DFT results

Calculations on CuAu-ordered Ga$_{0.5}$In$_{0.5}$P with GGA-PBEsol yield a volume of 23 Å3/atom.
Calculations on ferrite (Fe) with SevenNet-l3i5 (machine-learned potential) yield a volume of 11 Å3/atom. As measured, it has a volume of 11.78 Å³/atom (diffraction).